Computed values

WC gives ordered Ga$_{0.4}$Al$_{0.6}$P$_{0.2}$As$_{0.8}$ [#44] a calculated electronic band gap of 1.22 eV. HSE06 gives Cu$_3$AgZn$_2$Si$_2$Te$_8$ [#5] ((010)-plane biaxial strain: +1%) a calculated electronic band gap of 0.99 eV. HSE06+D3(BJ) predicts that TlSeS [#14] (pressure: 1.5 GPa) has a calculated electronic band gap of 1.00 eV. HSE06 predicts that InGa$_2$Se$_4$ [#111] ((100)-plane biaxial strain: +2.4%) has a calculated electronic band gap of 0.00 eV. HSE12s gives CsCl-type CoSi [Pm-3m] a calculated electronic band gap of 0.00 eV. SCAN gives CsIrF$_6$ [#166] (uniaxial strain ∥ [0001]: +1.5%) a calculated electronic band gap of 0.00 eV. HSEsol+SOC gives ordered Sn$_4$BiAs$_{0.5}$P$_{1.5}$ [#6] a calculated electronic band gap of 0.00 eV. r2SCAN+rVV10 gives CdPbHg$_4$Se$_2$Te$_4$ [#5] a calculated electronic band gap of 1.07 eV. SCAN0 gives Mg$_4$CdSnS$_6$ [#10] (in the Mg$_4$CdZnS$_6$ lattice) a calculated electronic band gap of 2.00 eV. HSE06 predicts that CsCl-type iron monoaluminide (+1.5% shear, axes [001] and [110]) has a calculated electronic band gap of 0.00 eV. Experiment gives unstrained FeAl (Pm-3m) a band gap of 0 eV (metallic, no gap). BEEF-vdW predicts that Sr4In3Al [Pmm2] (+1.2% shear strain between [100] and [001]) has a calculated electronic band gap of 0.00 eV. HSE06 predicts that La2YIn3S6 [C2/m] has a calculated electronic band gap of 1.96 eV. OFR2 predicts that ScTaP$_2$ [#123] has a calculated electronic band gap of 0.00 eV. HSE06 gives stannous fluoride [#129] (in the PbF$_2$ lattice) a calculated electronic band gap of 4.26 eV. r2SCAN predicts that Mn12Ge5 [R32] has a calculated electronic band gap of 0.00 eV. rMS-RPBEl predicts that FeCo7 [Fm-3m] has a calculated electronic band gap of 0.00 eV.